{"formula": "MnCo3", "sg": "P2/m", "xc": "PBE", "D_calc [g cm⁻³]": 8.321, "average nearest-neighbor distance [Å]": 2.449, "cell parameter a [Å]": 2.483, "b [Å]": 4.027, "lattice parameter c [Å]": 4.697, "angle β between the conventional lattice vectors a and c [degrees]": 100.1}
{"formula": "β-GaS", "lab value": "density = 3.86 g/cm³ (hexagonal (lamellar)), a = 3.587, c = 15.504 Å (2H hexagonal (beta), X-ray diffraction)", "xc": "PBE+D3(BJ)", "D_calc [g cm⁻³]": 3.885, "average nearest-neighbor distance [Å]": 2.355, "cell parameter a [Å]": 3.606, "lattice parameter c [Å]": 15.45, "minimum pair distance r_min around Ga sites [Å]": 2.355}
{"formula": "KScTi2O6", "sg": "P4/mmm", "xc": "PBEsol", "D_calc [g cm⁻³]": 4.067, "average nearest-neighbor distance [Å]": 2.061, "cell parameter a [Å]": 5.473, "lattice parameter c [Å]": 3.759, "⟨d_NN⟩ (Sc site, 12-fold coordination) [Å]": 2.636}
{"formula": "Cd2CaN2", "sg": "I4/mmm", "xc": "PBEsol", "D_calc [g cm⁻³]": 6.066, "average nearest-neighbor distance [Å]": 2.273, "cell parameter a [Å]": 3.392, "lattice parameter c [Å]": 13.94, "⟨d_NN⟩ (Ca site, 2-fold coordination) [Å]": 2.240}
{"formula": "Zn2GaSc3O8", "sg": "Cm", "xc": "PBE", "D_calc [g cm⁻³]": 4.555, "average nearest-neighbor distance [Å]": 1.999, "cell parameter a [Å]": 17.54, "b [Å]": 3.344, "lattice parameter c [Å]": 5.795, "angle β between the conventional lattice vectors a and c [degrees]": 96.29}
{"formula": "TaBiV2O10", "sg": "Pm", "xc": "PBE", "D_calc [g cm⁻³]": 5.506, "average nearest-neighbor distance [Å]": 1.836, "cell parameter a [Å]": 3.999, "b [Å]": 3.835, "lattice parameter c [Å]": 12.82, "angle β between the conventional lattice vectors a and c [degrees]": 90.22}
{"formula": "TaSSe", "sg": "P-6m2", "xc": "PBE+D3(BJ)", "D_calc [g cm⁻³]": 8.249, "average nearest-neighbor distance [Å]": 2.532, "cell parameter a [Å]": 3.360, "lattice parameter c [Å]": 12.02, "⟨d_NN⟩ (Ta site, 6-fold coordination) [Å]": 2.532}
{"formula": "ZrFe6Ge6", "sg": "P6/mmm", "lab value": "a = 5.041, c = 8.027 Å (diffraction)", "xc": "PBE", "D_calc [g cm⁻³]": 7.933, "average nearest-neighbor distance [Å]": 2.527, "cell parameter a [Å]": 5.070, "lattice parameter c [Å]": 8.107, "⟨d_NN⟩ (Zr site, 20-fold coordination) [Å]": 3.100}